Calculated properties

According to r²SCAN, trigonal Bi2Li5Na (space group P3m1) has a shear modulus (Hill average) of 19.08 GPa, a Young's modulus (Hill average) of 45.43 GPa, an elastic constant C11 of 59.81 GPa, an elastic constant C12 of 12.74 GPa and an elastic constant C13 of 5.60 GPa.

According to SevenNet-l3i5 (machine-learned potential), CsLiTa2O6 (space group Fm-3m) has a shear modulus (Hill average) of 106.6 GPa and a Young's modulus (Hill average) of 268.2 GPa.

According to PET-OMat-S (machine-learned potential), Ti (space group Im-3m) (remark: doubtful: the cell is unstable against strain in DFT) has a shear modulus (Hill average) of 13.35 GPa, a Young's modulus (Hill average) of 38.23 GPa, an elastic constant C11 of 97.62 GPa, an elastic constant C12 of 92.07 GPa, an elastic constant C44 of 32.41 GPa and a Poisson's ratio (Hill average) of 0.432. Measurements on Ti (Im-3m) find a shear modulus of 15.3 GPa (β (bcc), 1273 K, average computed from measured single-crystal constants). Measurements on Ti (P63/mmc) find a Young's modulus of 120 GPa (typical value). Measurements on Ti (alpha, hcp, P63/mmc) find a Poisson's ratio of 0.33 (commercially pure).

At the LDA level, 4H-tin disulfide (space group P6_3mc) shows a shear modulus (Hill average) of 27.83 GPa, a Young's modulus (Hill average) of 69.06 GPa, an elastic constant C11 of 138.6 GPa, an elastic constant C12 of 38.24 GPa and an elastic constant C13 of 20.89 GPa.

At the PET-MAD-S 1.6+D3(BJ) (machine-learned potential) level, HgInGaTe4 (space group Aem2) shows a shear modulus (Hill average) of 16.54 GPa, a Young's modulus (Hill average) of 41.88 GPa, a highest zone-centre vibration of the computed cell of 217.1 cm⁻¹ and an energy relative to the I-4 order of 15.60 meV/atom.

At the MACE-MPA-0 (machine-learned potential) level, B2 PdSc shows a shear modulus (Hill average) of 33.28 GPa, a Young's modulus (Hill average) of 89.83 GPa, an elastic constant C11 of 132.6 GPa, an elastic constant C12 of 82.94 GPa, an elastic constant C44 of 40.49 GPa and a Poisson's ratio (Hill average) of 0.349.

According to GFN1-xTB (tight binding), PbSe (space group Cmcm) (remark: doubtful: it relaxed to a cell whose proportions differ from the given one's by over 8%) has a shear modulus (Hill average) of 26.39 GPa, a Young's modulus (Hill average) of 67.65 GPa, an energy relative to the rocksalt structure of -12.34 meV/atom and a Poisson's ratio (Hill average) of 0.282. When PbSe (Fm-3m) is measured, the Young's modulus is 65.2 GPa (300 K, from measured sound speeds, ultrasonic pulse-echo) and the Poisson's ratio is 0.291 (isotropic average of measured elastic constants). When PbSe (rock salt, Fm-3m) is measured, the shear modulus is 25.3 GPa (ultrasonic sound velocity).

At the MACE-MPA-0 (machine-learned potential) level, tetragonal GeSiS4 (space group I-4) shows a shear modulus (Hill average) of 15.55 GPa, a Young's modulus (Hill average) of 38.06 GPa, an elastic constant C11 of 44.15 GPa, an elastic constant C12 of -0.38 GPa, an elastic constant C13 of 20.87 GPa and an elastic constant C33 of 46.03 GPa.

According to GFN1-xTB (tight binding), trigonal AlGa3In2N6 (space group P3m1) has a shear modulus (Hill average) of 41.32 GPa, a Young's modulus (Hill average) of 107.5 GPa, an elastic constant C11 of 146.0 GPa, an elastic constant C12 of 61.01 GPa, an elastic constant C13 of 55.11 GPa and an elastic constant C33 of 176.5 GPa.

According to r²SCAN, rock salt potassium iodide has a shear modulus (Hill average) of 6.62 GPa, a Young's modulus (Hill average) of 16.88 GPa, an elastic constant C11 of 30.56 GPa, an elastic constant C12 of 3.40 GPa and an elastic constant C44 of 3.91 GPa. As measured, it has a shear modulus of 5.96 GPa (NaCl structure, polycrystal, 298 K, Voigt-Reuss-Hill average of single-crystal constants, from single-crystal elastic constants), a Young's modulus of 14 GPa, a C11 of 26.7 GPa (single crystal, 293 K, ultrasonic), a C12 of 4.5 GPa (cubic, single crystal, 300 K) and a C44 of 3.73 GPa (NaCl type, single crystal, 298 K).

At the PET-OMat-S (machine-learned potential) level, monoclinic NiPt2CoSi4 (space group Pm) shows a shear modulus (Hill average) of 77.41 GPa and a Young's modulus (Hill average) of 202.7 GPa.

At the MACE-MPA-0 (machine-learned potential) level, monoclinic Sn2Cu3Ag3 (space group Pm) shows a shear modulus (Hill average) of 21.10 GPa and a Young's modulus (Hill average) of 58.25 GPa.

At the PET-OMat-S (machine-learned potential) level, tetragonal GaSc2N3 (space group I4/mmm) shows a shear modulus (Hill average) of 129.9 GPa, a Young's modulus (Hill average) of 316.9 GPa, an elastic constant C11 of 375.2 GPa, an elastic constant C12 of 49.95 GPa, an elastic constant C13 of 131.4 GPa and an elastic constant C33 of 322.7 GPa.

According to MACE-MPA-0 (machine-learned potential), orthorhombic TaTi2CrC4 (space group Cmmm) has a shear modulus (Hill average) of 195.5 GPa and a Young's modulus (Hill average) of 478.3 GPa.

At the SevenNet-l3i5 (machine-learned potential) level, monoclinic Al3Ga2InP6 (space group Cm) shows a shear modulus (Hill average) of 38.23 GPa and a Young's modulus (Hill average) of 97.52 GPa.

At the GFN1-xTB (tight binding) level, monoclinic AlGa2BiP4 (space group Pm) shows a shear modulus (Hill average) of 29.73 GPa, a Young's modulus (Hill average) of 75.98 GPa, a Poisson's ratio (Hill average) of 0.278, a longitudinal speed of sound in a polycrystal of 4.624 km/s, a transverse speed of sound in a polycrystal of 2.564 km/s and an elastic Debye temperature of 299.4 K.

According to PBE, Pb2HgS2Te (space group P3m1) has a shear modulus (Hill average) of 5.31 GPa, a Young's modulus (Hill average) of 14.75 GPa, an elastic constant C11 of 52.88 GPa, an elastic constant C12 of 45.76 GPa, an elastic constant C13 of 7.80 GPa and an elastic constant C33 of 19.77 GPa.

According to MACE-MPA-0 (machine-learned potential), HfWCTi (space group R3m) has a shear modulus (Hill average) of 51.60 GPa, a Young's modulus (Hill average) of 139.9 GPa, an elastic constant C11 of 295.2 GPa, an elastic constant C12 of 115.7 GPa, an elastic constant C13 of 92.49 GPa and an elastic constant C33 of 265.8 GPa.

At the PET-OMAD-S (machine-learned potential) level, trigonal Al3PAs2 (space group P3m1) (in the unit cell of Ga3PAs2) shows a shear modulus (Hill average) of 37.90 GPa, a Young's modulus (Hill average) of 97.50 GPa, an elastic constant C11 of 135.1 GPa, an elastic constant C12 of 51.50 GPa, an elastic constant C13 of 42.15 GPa and an elastic constant C33 of 142.8 GPa.

At the PET-OMAD-S+D3(BJ) (machine-learned potential) level, TiSn3S5Se3 (space group P3m1) shows a shear modulus (Hill average) of 26.65 GPa, a Young's modulus (Hill average) of 67.05 GPa, an elastic constant C11 of 123.3 GPa, an elastic constant C12 of 35.91 GPa, an elastic constant C13 of 19.93 GPa and an elastic constant C33 of 54.88 GPa.

According to PBEsol, monoclinic In6PAs2Sb3 (space group Pm) has a shear modulus (Hill average) of 22.79 GPa and a Young's modulus (Hill average) of 59.25 GPa.

According to PBE, cubic Ge5SiN8 (space group F-43m) has a shear modulus (Hill average) of 171.9 GPa, a Young's modulus (Hill average) of 412.1 GPa, an elastic constant C11 of 378.4 GPa, an elastic constant C12 of 152.8 GPa and an elastic constant C44 of 227.9 GPa.

At the MACE-MPA-0 (machine-learned potential) level, tetragonal PbCO4 (space group P4/nbm) shows a shear modulus (Hill average) of 18.15 GPa, a Young's modulus (Hill average) of 49.11 GPa, an elastic constant C11 of 77.12 GPa, an elastic constant C12 of 48.66 GPa, an elastic constant C13 of 38.64 GPa and an elastic constant C33 of 96.41 GPa.

According to PET-OMAD-S (machine-learned potential), trigonal Al6Zr3Hf3C10 (space group P3m1) has a shear modulus (Hill average) of 147.6 GPa, a Young's modulus (Hill average) of 353.9 GPa, an elastic constant C11 of 391.4 GPa, an elastic constant C12 of 122.1 GPa, an elastic constant C13 of 97.43 GPa and an elastic constant C33 of 350.4 GPa.